Calculated properties

TaNbO4 [Cmmm] by SevenNet-l3i5 (machine-learned potential) -> shear modulus (VRH average) 69.47 GPa, aggregate Young's modulus Y (VRH) 188.7 GPa, Poisson's ratio (Voigt–Reuss–Hill average) 0.358, v_L (polycrystal) 6.397 km/s, aggregate shear-wave velocity V_S 3.009 km/s, Debye temperature from elastic constants 438.1 K
HfVNi6 [P-6m2] by MACE-MPA-0 (machine-learned potential) -> shear modulus (VRH average) 81.26 GPa, aggregate Young's modulus Y (VRH) 213.5 GPa, single-crystal elastic constant C11 309.4 GPa, single-crystal elastic constant C12 140.1 GPa, single-crystal elastic constant C13 122.9 GPa, single-crystal elastic constant C33 326.4 GPa
Pb3Si3N8 [R3] by PET-OMat-S (machine-learned potential) -> shear modulus (VRH average) 47.36 GPa, aggregate Young's modulus Y (VRH) 126.9 GPa, single-crystal elastic constant C11 183.1 GPa, single-crystal elastic constant C12 79.98 GPa, single-crystal elastic constant C13 100.1 GPa, single-crystal elastic constant C33 301.3 GPa
PbSi4Ge5 [I-4m2] by PBE -> shear modulus (VRH average) 40.60 GPa, aggregate Young's modulus Y (VRH) 99.87 GPa, single-crystal elastic constant C11 121.0 GPa, single-crystal elastic constant C12 27.51 GPa, single-crystal elastic constant C13 39.47 GPa, single-crystal elastic constant C33 100.4 GPa
niobium nitride [I41md] by MACE-MPA-0 (machine-learned potential) -> shear modulus (VRH average) 161.8 GPa, aggregate Young's modulus Y (VRH) 421.3 GPa, single-crystal elastic constant C11 646.1 GPa, single-crystal elastic constant C12 225.6 GPa, single-crystal elastic constant C13 218.8 GPa, single-crystal elastic constant C33 578.5 GPa; vs experiment: NbN (hexagonal epsilon-NbN, P63/mmc): shear modulus = 200.5 GPa (ceramic, 300 K, ultrasonic interferometry); NbN (ε, hexagonal, P63/mmc): Young's modulus = 480 GPa
PtPdSi2 [Pmn21] by PET-OMat-S (machine-learned potential) -> shear modulus (VRH average) 64.90 GPa, aggregate Young's modulus Y (VRH) 171.2 GPa, Poisson's ratio (Voigt–Reuss–Hill average) 0.319, v_L (polycrystal) 5.001 km/s, aggregate shear-wave velocity V_S 2.579 km/s, Debye temperature from elastic constants 346.9 K
In2GaAlS5O [Cm] by SevenNet-l3i5 (machine-learned potential) -> shear modulus (VRH average) 21.03 GPa, aggregate Young's modulus Y (VRH) 56.81 GPa, Poisson's ratio (Voigt–Reuss–Hill average) 0.351, v_L (polycrystal) 4.679 km/s, aggregate shear-wave velocity V_S 2.244 km/s, Debye temperature from elastic constants 276.8 K
HfWSe4 [Pc] by PET-MAD-S 1.6 (machine-learned potential) -> shear modulus (VRH average) 36.24 GPa, aggregate Young's modulus Y (VRH) 96.47 GPa, Poisson's ratio (Voigt–Reuss–Hill average) 0.331, v_L (polycrystal) 4.105 km/s, aggregate shear-wave velocity V_S 2.064 km/s, Debye temperature from elastic constants 245.7 K
Hf2SSeTe2 [C2/m] by SevenNet-0 (machine-learned potential) -> shear modulus (VRH average) 12.30 GPa, aggregate Young's modulus Y (VRH) 32.10 GPa, Poisson's ratio (Voigt–Reuss–Hill average) 0.305, v_L (polycrystal) 2.478 km/s, aggregate shear-wave velocity V_S 1.313 km/s, Debye temperature from elastic constants 143.8 K
Bi2In4SeTe8 [Cm] by PET-OMat-S+D3(BJ) (machine-learned potential) -> shear modulus (VRH average) 12.31 GPa, aggregate Young's modulus Y (VRH) 33.11 GPa, Poisson's ratio (Voigt–Reuss–Hill average) 0.345
cubic titanium carbide by GFN1-xTB (tight binding) -> shear modulus (VRH average) 140.0 GPa, aggregate Young's modulus Y (VRH) 358.7 GPa, single-crystal elastic constant C11 463.1 GPa, single-crystal elastic constant C12 177.4 GPa, single-crystal elastic constant C44 138.2 GPa, Poisson's ratio (Voigt–Reuss–Hill average) 0.281; vs experiment: shear modulus = 184 GPa, Young's modulus = 470 GPa (fcc), C11 = 500 GPa (NaCl structure), C12 = 113 GPa (NaCl structure), C44 = 175 GPa (NaCl structure), Poisson's ratio = 0.19 (bulk value)
AgCu2Al [F-43m] by PET-OMat-S (machine-learned potential) -> shear modulus (VRH average) 24.89 GPa, aggregate Young's modulus Y (VRH) 69.70 GPa, single-crystal elastic constant C11 119.9 GPa, single-crystal elastic constant C12 114.6 GPa, single-crystal elastic constant C44 70.84 GPa, Poisson's ratio (Voigt–Reuss–Hill average) 0.400
MgAlSe2I [P2/m] by PET-MAD-S 1.6 (machine-learned potential) -> shear modulus (VRH average) 19.74 GPa, aggregate Young's modulus Y (VRH) 49.55 GPa, Poisson's ratio (Voigt–Reuss–Hill average) 0.255, v_L (polycrystal) 3.860 km/s, aggregate shear-wave velocity V_S 2.213 km/s, Debye temperature from elastic constants 241.9 K
tin [P63/mmc] by PBEsol -> shear modulus (VRH average) 22.24 GPa, aggregate Young's modulus Y (VRH) 56.78 GPa, single-crystal elastic constant C11 74.29 GPa, single-crystal elastic constant C12 29.76 GPa, single-crystal elastic constant C13 22.44 GPa, single-crystal elastic constant C33 82.68 GPa; vs experiment: Sn (I41/amd): shear modulus = 21 GPa; Sn (β, I41/amd): Young's modulus = 50 GPa (298 K)
Mg2GeSnO6 [R3] by SevenNet-0+D3(BJ) (machine-learned potential) -> shear modulus (VRH average) 75.93 GPa, aggregate Young's modulus Y (VRH) 196.2 GPa, single-crystal elastic constant C11 298.3 GPa, single-crystal elastic constant C12 132.7 GPa, single-crystal elastic constant C13 88.18 GPa, single-crystal elastic constant C33 227.8 GPa
Ag2GaSn [P-6m2] by PET-MAD-S 1.6 (machine-learned potential) -> shear modulus (VRH average) 7.43 GPa, aggregate Young's modulus Y (VRH) 21.47 GPa, single-crystal elastic constant C11 79.38 GPa, single-crystal elastic constant C12 58.79 GPa, single-crystal elastic constant C13 56.49 GPa, single-crystal elastic constant C33 94.38 GPa
Ge7C [P-43m] by MACE-MPA-0 (machine-learned potential) -> shear modulus (VRH average) 29.01 GPa, aggregate Young's modulus Y (VRH) 77.47 GPa, single-crystal elastic constant C11 104.7 GPa, single-crystal elastic constant C12 65.19 GPa, single-crystal elastic constant C44 37.50 GPa, Poisson's ratio (Voigt–Reuss–Hill average) 0.335
Ta2O4S [C2/m] by PBEsol (remark: doubtful) -> shear modulus (VRH average) 43.24 GPa, aggregate Young's modulus Y (VRH) 116.7 GPa, Poisson's ratio (Voigt–Reuss–Hill average) 0.349, v_L (polycrystal) 5.986 km/s, aggregate shear-wave velocity V_S 2.881 km/s, Debye temperature from elastic constants 350.3 K
Au2BaSnO4 [P-3m1] by MACE-MPA-0 (machine-learned potential) -> shear modulus (VRH average) 16.79 GPa, aggregate Young's modulus Y (VRH) 45.57 GPa, single-crystal elastic constant C11 62.67 GPa, single-crystal elastic constant C12 29.66 GPa, single-crystal elastic constant C13 49.19 GPa, single-crystal elastic constant C33 160.7 GPa
AuCuGa2O4 [P-6m2] by MACE-MPA-0 (machine-learned potential) -> shear modulus (VRH average) 45.70 GPa, aggregate Young's modulus Y (VRH) 122.4 GPa, single-crystal elastic constant C11 182.4 GPa, single-crystal elastic constant C12 72.93 GPa, single-crystal elastic constant C13 85.43 GPa, single-crystal elastic constant C33 337.5 GPa
Cu2ZnZrS4 [I-4] by PET-OMat-S (machine-learned potential) -> shear modulus (VRH average) 20.02 GPa, aggregate Young's modulus Y (VRH) 55.09 GPa, single-crystal elastic constant C11 90.24 GPa, single-crystal elastic constant C12 63.98 GPa, single-crystal elastic constant C13 65.76 GPa, single-crystal elastic constant C33 93.42 GPa
Mn3FeCo12 [P4/mmm] by PET-OMat-S (machine-learned potential) -> shear modulus (VRH average) 148.2 GPa, aggregate Young's modulus Y (VRH) 334.4 GPa, single-crystal elastic constant C11 266.5 GPa, single-crystal elastic constant C12 101.1 GPa, single-crystal elastic constant C13 91.10 GPa, single-crystal elastic constant C33 251.5 GPa
BaSrGe2O6 [P4/mmm] by MACE-MPA-0 (machine-learned potential) -> shear modulus (VRH average) 108.7 GPa, aggregate Young's modulus Y (VRH) 265.3 GPa, single-crystal elastic constant C11 258.1 GPa, single-crystal elastic constant C12 113.0 GPa, single-crystal elastic constant C13 108.2 GPa, single-crystal elastic constant C33 249.8 GPa
cubic perovskite calcium stannate by LDA -> shear modulus (VRH average) 93.57 GPa, aggregate Young's modulus Y (VRH) 238.8 GPa, single-crystal elastic constant C11 349.1 GPa, single-crystal elastic constant C12 91.89 GPa, single-crystal elastic constant C44 75.48 GPa; vs experiment: CaSnO3 (Pnma): shear modulus = 88 GPa (powder, ultrasonic interferometry)